crystal; symmetry; system; functional; remark; result; lab value
Ti2ZrZn; P4mm; -; PBEsol; without LO-TO splitting; highest zone-center phonon 263 cm⁻¹; -
Ga2Al2NSb3; Cm; -; PBEsol; -; lowest optical phonon at the zone centre (negative if imaginary) 41.78 cm⁻¹; -
BaMnWO6; P312; -1% uniaxial strain along [11-20]; HSE06; -; magnetic moment 0.33 μB per atom; -
TaW7; P4/mmm; -; r²SCAN; -; phonon-limited resistivity at 300 K 5.3 μΩ cm; -
MgAgPtZn; F-43m; -; MACE-MPA-0 (machine-learned potential); -; bulk modulus 100 GPa; -
Au2CdSiS3Te; Cm; -; r²SCAN; -; hole mass (harmonic mean over directions) 0.415 m_e; -
Cd3Zn2S4Se; R3m; -; MACE-MPA-0 (machine-learned potential); -; "elastic constant C44 12.70 GPa; Poisson's ratio (Hill average) 0.352; longitudinal speed of sound in a polycrystal 4.021 km/s; transverse speed of sound in a polycrystal 1.922 km/s; elastic Debye temperature 221.7 K"; -
SnGeTe3; P-31m; -; rVV10; -; formation energy -0.13 eV per atom; -
zinc-blende cadmium(II) selenide; -; +1.2% (110) biaxial strain; PBEsol on HSE06 bands + SOC; -; "electron mobility at 300 K (mean over directions) 746.4 cm²/(V s); electron mobility at 300 K (in the strained plane, on average) 750.0 cm²/(V s); electron mobility at 300 K (normal to the strained plane) 739.3 cm²/(V s); hole mobility at 300 K (mean over directions) 55.02 cm²/(V s); hole mobility at 300 K (in the strained plane, on average) 36.88 cm²/(V s); hole mobility at 300 K (normal to the strained plane) 91.29 cm²/(V s)"; "unstrained CdSe (zincblende, F-43m): hole mobility = 10 cm²/(V s) (intrinsic); unstrained CdSe (β, F-43m): electron mobility = 500 cm²/(V s) (single crystal, 300 K, largest measured, nearly pure)"
HfSnGe2O8; Cm; -; SevenNet-0+D3(BJ) (machine-learned potential); -; formation energy -2.15 eV per atom; -
ordered BaHf0.5Ti0.5RhP2; C222; -; LDA; doubtful: it includes the strain energy of another functional's geometry; formation energy -1.10 eV per atom; -
gallium sesquisulfide (Ga2S3); Pbcn; -; PBEsol; -; volume 17.4 Å³ per atom; Ga2S3 (Cc): volume = 21.34 Å³/atom (294 K, diffraction)
SnSiC; P-3m1; -1.5% axial strain in the [1-100] direction; SevenNet-0 (machine-learned potential); -; volume 20.2 Å³ per atom; -
ordered Co2Hf0.5Ti0.5Si2; Cmmm; -; PBEsol; -; "lowest optical phonon at the zone centre (negative if imaginary) 115.8 cm⁻¹; electron-phonon coupling constant λ 0.239; electrons' mean free path at 300 K 8.020 nm"; -
ScRhPdCu; Pmmm; -; rev-vdW-DF2; doubtful: it includes the strain energy of another functional's geometry; formation energy -0.66 eV per atom; -
Ti3Cu4; I4/mmm; biaxially strained by +2% in the (001) plane, cell otherwise fixed; r²SCAN; -; lowest optical phonon at the zone centre (negative if imaginary) 110.8 cm⁻¹; -
ScCuS2; R-3m; -; PET-OMat-S (machine-learned potential); -; lowest optical phonon at the zone centre (negative if imaginary) 97.70 cm⁻¹; -
ordered Lu2Pt2Al0.5Ga0.5; C2/m; -; MS-B86bl; -; theoretical band gap 0.00 eV; -
2H-zinc(II) sulfide; -; +2.25% strain along the [1-100] axis, no transverse cell relaxation; SCAN0; -; theoretical band gap 4.29 eV; unstrained ZnS (2H, P63mc): band gap = 3.91 eV (2 K, gap at Gamma)
full-Heusler Co2MnGa; -; +2% (111) biaxial strain; PBEsol+DMFT; -; "largest lasting moment of a d shell in the paramagnet 3.363 μB; largest instantaneous moment of a d shell 3.561 μB"; -
Pt2Mo-type VNi2; Immm; -; r²SCAN+rVV10; -; "density of states within about 0.2 eV of the Fermi level 0.804 states/eV per atom; mean Fermi velocity 3.679 10⁵ m/s; Drude plasma energy (mean over directions) 5.479 eV; resistivity times mean free path, ρλ (mean over directions) 6.816 10⁻¹⁶ Ω m²"; -
Nb2RuCu; Fm-3m; -; PET-OMat-S (machine-learned potential); -; lowest optical phonon at the zone centre (negative if imaginary) 91.43 cm⁻¹; -
ordered Na2AgBr1.5Cl1.5; Amm2; -; r²SCAN; -; "density 3.829 g/cm³; mean distance to the nearest neighbour 2.807 Å; lattice constant a 5.740 Å; lattice constant b 5.743 Å; lattice constant c 17.20 Å; mean distance from Cl to its 6 nearest neighbours 2.848 Å"; -
LiIBr2; P63/mmc; -; PBEsol; -; formation energy -0.96 eV per atom; -